DFT results

MnFePd (I4mm) / vdW-DF-cx / density of states within about 0.4 eV of the Fermi energy 1.179 states/eV per atom / maximum atom-resolved spin moment 2.505 μ_B
GeSi3 (R3m), +2.4% biaxial strain in the (0001) plane / Tersoff (force field) / ΔE vs. the undeformed cell 14.83 meV atom⁻¹ / mean in-plane stress (negative in compression) 4.638 GPa
Cu4MgSn (P-6m2), at 10 GPa / WC / density of states within about 0.2 eV of the Fermi energy 0.152 states/eV per atom
thiospinel CuTi2S4 (Fd-3m), +1% biaxial strain in the (001) plane / LDA / volume per atom 16.9 Å³ per atom; vs lab value: unstrained CuTi2S4 (Fd-3m): volume = 17.89 Å³/atom (293 K, diffraction)
Si2Ge (P63/mmc) / PBEsol / volume per atom 15.9 Å³ per atom
Pt3PdGe2Si2 (Pm), -1.6% uniaxial strain along [100] / PET-OMAD-S (machine-learned potential) / ΔE vs. the undeformed cell 1.431 meV atom⁻¹ / longitudinal stress in uniaxial tension (+) or compression (−) -1.782 GPa
Zn2SeTe (P2) / Stillinger-Weber (force field) (remark: doubtful: it relaxed to a cell whose proportions differ from the given one's by over 8%; without LO-TO splitting) / highest Γ-point phonon frequency 293 cm^-1
WCrAl10 (P312) / SevenNet-l3i5 (machine-learned potential) / lowest ω_opt(Γ) (< 0 if imaginary) 90.13 cm^-1